In experiments on unstrained BaMnSb2 (I4/mmm), the volume is 31.22 Å³/atom (diffraction). Within CHGNet 0.3.0 (machine-learned potential), BaMnSb2 (space group I4/mmm, No. 139) (biaxial ε_∥ = -2.4%, (100) plane) is found to have a volume of 29.9 Å³/atom.
Within PBE, V2Se5 (space group Cmmm, No. 65) is found to have a volume of 26.0 Å³/atom.
Within PBEsol, ordered Ge0.25Si0.75O2 (space group Pmmm, No. 47) is found to have a computed smallest direct gap of 3.892 eV.
Within r2SCANh, Li4TaBiV2O12 (space group R3, No. 146) is found to have a computed band gap of 2.45 eV.
Sc2AlPAs2 (space group P-6m2) was studied in PBEsol, where its computed band gap equals 0.24 eV.
Within SevenNet-0 (machine-learned potential), InGaAl2O6 (space group R3, No. 146) is found to have an energy of formation of -2.33 eV/atom.
SrCaZrTiO6 (space group P4/n, No. 85) (uniaxial [110] strain of -2.4%) was studied in rigid-ion Morse (force field), where its energy relative to the unstrained cell equals 5.573 meV/atom and its uniaxial stress, positive in tension equals -6.024 GPa.
Within PBE, CoPt2Fe (space group Pmmm, No. 47) is found to have a density of 15.22 g/cm³, a mean distance to the nearest neighbour of 2.676 Å, a lattice constant a of 2.710 Å, a lattice constant b of 3.739 Å, a lattice constant c of 5.438 Å and a mean distance from the Fe site to its 12 nearest neighbours of 2.696 Å.
CdBe4S4Te (space group R3m, No. 160) was studied in PET-OMat-S (machine-learned potential), where its bulk modulus equals 58 GPa.
Cs2Rb2Cl3Br (space group P4mm, No. 99) (biaxial ε_∥ = +0.8%, (100) plane) was studied in PBE, where its energy relative to the unstrained cell equals 0.350 meV/atom and its mean in-plane stress, positive in tension equals 0.191 GPa.
Within PBE, Pt4Zn3Ga3 (space group P2/m, No. 10) (biaxial ε_∥ = +2.4%, (001) plane) is found to have a density of states within about 0.2 eV of the Fermi level of 0.369 states/eV per atom, an energy relative to the unstrained cell of 10.21 meV/atom and a mean in-plane stress, positive in tension of 3.898 GPa.
In2B2P3Sb (space group Cmm2, No. 35) was studied in PET-OMAD-S (machine-learned potential), where its bulk modulus equals 79 GPa.
GeNbCSn (space group Pmm2, No. 25) was studied in optB88-vdW, where its energy of formation equals 0.56 eV/atom.
beta-KBiS2 was studied in TPSS, where its energy of formation equals -0.85 eV/atom.
Within r2SCAN, tetragonal BaTiO3 (remark: doubtful: it includes the strain energy of another functional's geometry) is found to have an energy relative to the R3m structure of 0.47 meV/atom.
A sheet of P was studied in RPBE (remark: without LO-TO splitting), where its top optical phonon equals 455 cm-1.
Within PBE, LaYO3 (space group P3m1, No. 156) (uniaxial [1-100] strain of +1.2%) (remark: without LO-TO splitting) is found to have a top optical phonon of 479 cm-1.
As measured, CoFe (Pm-3m) has an ordered moment of 3 μB (CuZn type, for Fe, ordered state). Within PW91, alpha′-CoFe (remark: doubtful) is found to have a density of states within about 0.2 eV of the Fermi level of 3.071 states/eV per atom, a mean Fermi velocity of 1.773 10⁵ m/s, a spin polarisation near the Fermi level of -18.18 % and a largest spin moment on one atom of 1.136 μB.
Within r2SCAN+D3(BJ), RbAu3O2 (space group P-3m1, No. 164) is found to have a computed band gap of 2.10 eV.
Within WC, Sr2ZrTiO6 (space group I4/m, No. 87) (uniaxial [001] strain of +1%) is found to have a computed smallest direct gap of 2.671 eV.
LaN (space group P63mc, No. 186) (lattice parameters set to AcN values) was studied in PBEsol, where its shear modulus (Hill average) equals 24.36 GPa, its Young's modulus (Hill average) equals 63.77 GPa, its elastic constant C11 equals 87.78 GPa, its elastic constant C12 equals 47.16 GPa and its elastic constant C13 equals 43.34 GPa.
Ag2TaNbO6 (space group R3, No. 146) was studied in PET-OMat-S+D3(BJ) (machine-learned potential), where its volume equals 12.3 Å³/atom.
Measurements on SrCl2 (Fm-3m) find a band gap of 7.5 eV. cotunnite-type SrCl2 was studied in HSE06@PBE, where its computed band gap equals 6.79 eV.
Within SevenNet-l3i5 (machine-learned potential), SiZrO4 (space group I-4m2, No. 119) (-3.6% biaxial strain parallel to (001), zero out-of-plane strain) is found to have an energy relative to the unstrained cell of 44.74 meV/atom and a mean in-plane stress, positive in tension of -18.31 GPa.